Computed values

## ZnNiLiSi in F-43m
PBEsol results
e-ph-limited resistivity at 300 K, minimised over current direction: 7.85 uOhm cm
resistivity anisotropy ρ_max/ρ_min: 1.00
resistivity due to phonon scattering at 77 K, calculated with Ziman's formula: 1.11 uOhm cm
relative temperature coefficient of the electron-phonon resistivity, d(ln ρ)/dT, at 300 K: 0.38 % per K
Drude relaxation time at 300 K: 13.2 fs
Drude plasma frequency ω_p from PBEsol: 6.88 eV

## Li6SiAs in P4/mmm
PBEsol results
e-ph-limited resistivity at 300 K, minimised over current direction: 17.47 uOhm cm
resistivity anisotropy ρ_max/ρ_min: 1.56
resistivity due to phonon scattering at 77 K, calculated with Ziman's formula: 2.35 uOhm cm
relative temperature coefficient of the electron-phonon resistivity, d(ln ρ)/dT, at 300 K: 0.40 % per K
Drude relaxation time at 300 K: 16.2 fs
Drude plasma frequency ω_p from PBEsol: 3.90 eV

## half-Heusler NiMgSb
PBEsol results
e-ph-limited resistivity at 300 K, minimised over current direction: 8.08 uOhm cm
resistivity anisotropy ρ_max/ρ_min: 1.00
resistivity due to phonon scattering at 77 K, calculated with Ziman's formula: 1.18 uOhm cm
relative temperature coefficient of the electron-phonon resistivity, d(ln ρ)/dT, at 300 K: 0.366 % per K
Drude relaxation time at 300 K: 17.3 fs
Drude plasma frequency ω_p from PBEsol: 5.92 eV

## Ir2BaSi2 in I4/mmm
r²SCAN results
e-ph-limited resistivity at 300 K, minimised over current direction: 10.70 uOhm cm
resistivity anisotropy ρ_max/ρ_min: 2.26
r2SCAN electron-phonon resistivity at 77 K in the Ziman approximation: 2.72 uOhm cm
r2SCAN phonon-limited TCR at 300 K: 0.38 % per K
Drude momentum relaxation time at T = 300 K calculated with r²SCAN: 25.3 fs
plasma energy ħω_p (r2SCAN): 3.37 eV

## Heusler AlPd2Sc in Fm-3m
PBEsol results
e-ph-limited resistivity at 300 K, minimised over current direction: 20.99 uOhm cm
resistivity anisotropy ρ_max/ρ_min: 1.00
resistivity due to phonon scattering at 77 K, calculated with Ziman's formula: 4.51 uOhm cm
relative temperature coefficient of the electron-phonon resistivity, d(ln ρ)/dT, at 300 K: 0.34 % per K
Drude relaxation time at 300 K: 7.0 fs
Drude plasma frequency ω_p from PBEsol: 5.79 eV

## C49 HfSi2
r²SCAN results
e-ph-limited resistivity at 300 K, minimised over current direction: 12.11 uOhm cm
resistivity anisotropy ρ_max/ρ_min: 3.06
r2SCAN electron-phonon resistivity at 77 K in the Ziman approximation: 1.77 uOhm cm
r2SCAN phonon-limited TCR at 300 K: 0.402 % per K
Drude momentum relaxation time at T = 300 K calculated with r²SCAN: 18.5 fs
plasma energy ħω_p (r2SCAN): 3.97 eV
measured: plasma energy = 1.5 eV (Drude parameters from optical data collated by Nava et al.)

## Cu2Ba2I in P-6m2
PBEsol results
e-ph-limited resistivity at 300 K, minimised over current direction: 38.10 uOhm cm
resistivity anisotropy ρ_max/ρ_min: 25.84
resistivity due to phonon scattering at 77 K, calculated with Ziman's formula: 12.31 uOhm cm
relative temperature coefficient of the electron-phonon resistivity, d(ln ρ)/dT, at 300 K: 0.34 % per K
Drude relaxation time at 300 K: 9.8 fs
Drude plasma frequency ω_p from PBEsol: 2.98 eV

## MoVTiB2 in Pmc21
r²SCAN results
e-ph-limited resistivity at 300 K, minimised over current direction: 6.53 uOhm cm
resistivity anisotropy ρ_max/ρ_min: 2.43
r2SCAN electron-phonon resistivity at 77 K in the Ziman approximation: 0.51 uOhm cm
r2SCAN phonon-limited TCR at 300 K: 0.458 % per K
Drude momentum relaxation time at T = 300 K calculated with r²SCAN: 31.1 fs
plasma energy ħω_p (r2SCAN): 3.86 eV

## InZnTi4C2 in P-6m2
PBEsol results
e-ph-limited resistivity at 300 K, minimised over current direction: 18.66 uOhm cm
resistivity anisotropy ρ_max/ρ_min: 7.65
resistivity due to phonon scattering at 77 K, calculated with Ziman's formula: 4.41 uOhm cm
relative temperature coefficient of the electron-phonon resistivity, d(ln ρ)/dT, at 300 K: 0.38 % per K
Drude relaxation time at 300 K: 12.8 fs
Drude plasma frequency ω_p from PBEsol: 3.82 eV

## Be2RuNi in Fm-3m
PBEsol results
e-ph-limited resistivity at 300 K, minimised over current direction: 9.93 uOhm cm
resistivity anisotropy ρ_max/ρ_min: 1.00
resistivity of a square wire of width 8 nm at 300 K: 16.3 uOhm cm

## Ti3N2H in P-3m1
r²SCAN results
e-ph-limited resistivity at 300 K, minimised over current direction: 54.46 uOhm cm

## BaMgSn in P4/nmm
PBEsol results
e-ph-limited resistivity at 300 K, minimised over current direction: 48.01 uOhm cm
resistivity anisotropy ρ_max/ρ_min: 4.40
resistivity due to phonon scattering at 77 K, calculated with Ziman's formula: 12.63 uOhm cm
relative temperature coefficient of the electron-phonon resistivity, d(ln ρ)/dT, at 300 K: 0.35 % per K
Drude relaxation time at 300 K: 33.4 fs
Drude plasma frequency ω_p from PBEsol: 1.50 eV